crystal & space group & system & experimental value & method & result \\
\hline
Mg2Ge3O8 & C2/m & - & - & r²SCAN+rVV10 & magnetic moment per atom 0.00 μB/atom \\
Ag2 Ge1 S3 & Cmc2_1 & point defect B_Ge & - & r²SCAN, against HSE06's band edges & donor transition level below the conduction band minimum 1.38 eV; acceptor CTL w.r.t. VBM 0.25 eV; deepest defect level measured from the nearest band edge 0.25 eV \\
Al1 N4 P1 Zn2 & I-4 & - & - & HSE & average volume per atom 10.4 Å^3/atom \\
calcium lead telluride (CaPb3Te4) & R-3m & - & - & HSE & calculated bandgap 1.44 eV \\
LaBN2 & R-3c & - & - & HSE & calculated bandgap 3.09 eV \\
Mo-Pt compound MoPt3 & Pm-3m & - & - & r²SCAN & magnetic moment per atom 0.52 μB/atom \\
CuMg9O10 & C2/m & - & - & r²SCAN+U+rVV10 & average volume per atom 9.2 Å^3/atom \\
molybdenum manganese boride (MoMnB2) & Pmmn & - & - & r²SCAN & largest site-resolved magnetic moment 2.33 μ_B; saturation magnetic polarisation Js 0.71 T; modulus of the electron spin polarization P(EF) 3 %; ferromagnetic stabilization energy relative to the lowest competing magnetic order 6 meV per magnetic atom \\
Al4 Cd1 S1 Sb4 & Imm2 & - & - & r²SCAN & magnetic moment per atom 0.00 μB/atom \\
gadolinium gallium fluoride (GdGaF6) & R-3 & - & - & r²SCAN & ΔEf -3.60 eV atom⁻¹ \\
Zr4Pd2O & Fd-3m & - & band gap = 0 eV (a metal, no gap) & GGA-PBEsol & calculated bandgap 0.00 eV \\
BaZn(SeO3)2 & P21/c & - & - & r²SCAN & average volume per atom 17.7 Å^3/atom \\